First-principles data

hexagonal HfWN2 in P-6m2, hexagonal
functional: r2SCAN meta-GGA
V/N: 11.0 A^3/atom

tetragonal CoNiCu in I4mm, tetragonal
functional: EAM (force field)
V/N: 11.3 A^3/atom

monoclinic Al2AsSb in Cm, monoclinic
functional: MACE-MPA-0 (machine-learned potential)
V/N: 26.3 A^3/atom

trigonal Ga2AsSb in P3m1, trigonal
functional: PET-OMAD-S+D3(BJ) (machine-learned potential)
V/N: 24.7 A^3/atom

R-Nb2O5 in C2/m, monoclinic
functional: DFT (PBE)
V/N: 14.3 A^3/atom
expt.: volume 14.64 Å³/atom (diffraction)

orthorhombic CuSn4 in Ccce, orthorhombic
functional: PET-OMAD-S (machine-learned potential)
V/N: 23.3 A^3/atom

CuAu-ordered Ga2AsP
functional: DFT-LDA
V/N: 21.2 A^3/atom

tetragonal Al4PBi2Sb in I-42m, tetragonal
functional: PET-MAD-S 1.6 (machine-learned potential)
V/N: 28.2 A^3/atom

tetragonal HfZrSi2Se2 in P4mm, tetragonal
functional: r2SCAN+rVV10
V/N: 18.5 A^3/atom

YLuTa2O8 in P2
functional: MACE-MPA-0 (machine-learned potential)
V/N: 12.6 A^3/atom

monoclinic Mn2Fe2Co in C2/m, monoclinic
functional: MEAM (force field)
V/N: 11.8 A^3/atom

2D layered Cs3Sb2I9
functional: DFT (PBEsol)
V/N: 44.2 A^3/atom
expt.: volume 46.04 Å³/atom (diffraction)

orthorhombic Cs2Ni3Se4 in Fmmm, orthorhombic
functional: SevenNet-0 (machine-learned potential)
V/N: 27.9 A^3/atom

orthorhombic PdAsBr in P212121, orthorhombic
functional: PET-MAD-S 1.6 (machine-learned potential)
V/N: 22.3 A^3/atom

monoclinic Ba4I5Cl3 in Pm, monoclinic
functional: PET-OMAD-S (machine-learned potential)
V/N: 36.5 A^3/atom

hexagonal Sc6FeSb2 in P-62m, hexagonal
functional: SCAN
V/N: 21.7 A^3/atom
expt.: volume 21.81 Å³/atom (diffraction)